Cs2ZnSn3Se8 [P212121] by LAK → average volume per atom 35.2 A^3/atom [experimental value: volume = 32.44 Å³/atom (293 K, diffraction)]
BaFe2Se3 [Pnma] by MS2 → average volume per atom 24.9 A^3/atom [experimental value: volume = 25.21 Å³/atom (300 K, diffraction)]
rock-salt AgCl [Fm-3m], on the r2SCAN structure by PBEsol-1/2 → theoretical band gap 2.99 eV [experimental value: band gap = 3.25 eV (indirect)]
C14 TiCr2 [P63/mmc] by vdW-DF3-opt2 → a-axis length 4.843 Å, c 7.764 Å [experimental value: a = 4.931, c = 7.961 Å (β, C14, MgZn2 type)]
post-perovskite CaPtO3 by r2SCAN0 → incompressibility 186 GPa
Mn3Al2Si3O12 [Ia-3d] by r2SCAN+rVV10 → theoretical band gap 3.65 eV
Tl2O3 [Ia-3], on the r2SCAN structure by HISS → theoretical smallest direct gap 0.92 eV [experimental value: band gap = 1.4 eV]
Li2GeO3 [Cmc21] by B3LYP (remark: of the electrons alone, at long wavelengths) → refractive index n 1.66, refractive index anisotropy (Δn) 0.0320 [experimental value: refractive index = 1.7 (at 589 nm)]